Simulation summary

We ran WC on CsNaPo (P4/nmm) and found that its strong-absorption onset (α = 10 μm⁻¹) is 2.528 eV, its optical reflectance for 589 nm light is 21.42 %, its RI at 589 nm is 2.689, its extinction coefficient at 589 nm is 0.280, its RI at 193 nm is 0.881 and its extinction coefficient at 193 nm is 1.254. When Ba5Bi2OSe (P4/mmm) is calculated with r²SCAN, the strong-absorption onset (α = 10 μm⁻¹) is 1.724 eV, the optical reflectance for 589 nm light is 31.16 %, the RI at 589 nm is 3.195, the extinction coefficient at 589 nm is 0.983, the RI at 193 nm is 1.260 and the extinction coefficient at 193 nm is 1.724. We ran PBEsol on Pb$_{2}$YSbO$_{6}$ (Fm$\bar{3}$m) (fixed Ba$_{2}$YSbO$_{6}$ cell) and found that its strong-absorption onset (α = 10 μm⁻¹) is 3.248 eV, its optical reflectance for 589 nm light is 22.29 %, its RI at 589 nm is 2.789, its extinction coefficient at 589 nm is 0.000, its RI at 193 nm is 1.530 and its extinction coefficient at 193 nm is 1.645. We ran PBEsol on FrNa$_{2}$LiCu$_{2}$P$_{2}$ (C2/m) (under 1 GPa) and found that its strong-absorption onset (α = 10 μm⁻¹) is 1.362 eV, its optical reflectance for 589 nm light is 34.27 %, its RI at 589 nm is 3.315, its extinction coefficient at 589 nm is 1.246, its RI at 193 nm is 1.272 and its extinction coefficient at 193 nm is 1.317. When Ta$_{2}$O$_{5}$ (Pnma) is calculated with r²SCAN, the strong-absorption onset (α = 10 μm⁻¹) is 4.164 eV, the optical reflectance for 589 nm light is 14.50 % and the extinction coefficient at 589 nm is 0.000. When tetragonal BiOBr (P4/nmm) (biaxial ε$_{∥}$ = -4.5%, (001) plane) is calculated with r2SCAN+D3(BJ), the strong-absorption onset (α = 10 μm⁻¹) is 4.115 eV, the optical reflectance for 589 nm light is 19.84 %, the RI at 589 nm is 2.606, the extinction coefficient at 589 nm is 0.000, the RI at 193 nm is 2.230 and the extinction coefficient at 193 nm is 2.156. As measured, BiOBr (layered BiOBr, P4/nmm) has a refractive index of 2.2 (nanostructure, at 1550 nm, in the basal plane, spectral ellipsometry). We ran revM11 on SrN6 (P21/m) (+0.5% uniaxial strain along [100]) and found that its strong-absorption onset (α = 10 μm⁻¹) is 10.69 eV, its optical reflectance for 589 nm light is 5.779 %, its RI at 589 nm is 1.633, its extinction coefficient at 589 nm is 0.000, its RI at 193 nm is 1.753 and its extinction coefficient at 193 nm is 0.000. When CsK$_{2}$Au$_{3}$Sb$_{2}$ (R$\bar{3}$m) is calculated with HSE12, the strong-absorption onset (α = 10 μm⁻¹) is 2.245 eV, the optical reflectance for 589 nm light is 34.64 %, the RI at 589 nm is 3.840, the extinction coefficient at 589 nm is 0.273, the RI at 193 nm is 1.232 and the extinction coefficient at 193 nm is 1.249. When KCO2H (Cmcm) (-2% biaxial strain in the (100) plane) is calculated with HSE06, the strong-absorption onset (α = 10 μm⁻¹) is 7.335 eV, the optical reflectance for 589 nm light is 3.884 %, the RI at 589 nm is 1.491, the extinction coefficient at 589 nm is 0.000, the RI at 193 nm is 1.682 and the extinction coefficient at 193 nm is 0.002. We ran r²SCAN on Ba$_{2}$AgLiTe$_{2}$F$_{2}$ (P$\bar{4}$m2) and found that its strong-absorption onset (α = 10 μm⁻¹) is 3.256 eV, its optical reflectance for 589 nm light is 18.83 %, its RI at 589 nm is 2.533, its extinction coefficient at 589 nm is 0.000, its RI at 193 nm is 1.336 and its extinction coefficient at 193 nm is 1.546. When CaHfN$_{2}$ (P4/nmm) is calculated with r2SCANh, the strong-absorption onset (α = 10 μm⁻¹) is 3.946 eV, the optical reflectance for 589 nm light is 18.23 %, the RI at 589 nm is 2.490, the extinction coefficient at 589 nm is 0.000, the RI at 193 nm is 2.301 and the extinction coefficient at 193 nm is 1.238. We ran r2SCAN+D3(BJ) on CP2OSe2 (P212121) and found that its strong-absorption onset (α = 10 μm⁻¹) is 1.423 eV, its optical reflectance for 589 nm light is 21.29 %, its RI at 589 nm is 2.472, its extinction coefficient at 589 nm is 0.712, its RI at 193 nm is 1.836 and its extinction coefficient at 193 nm is 1.104.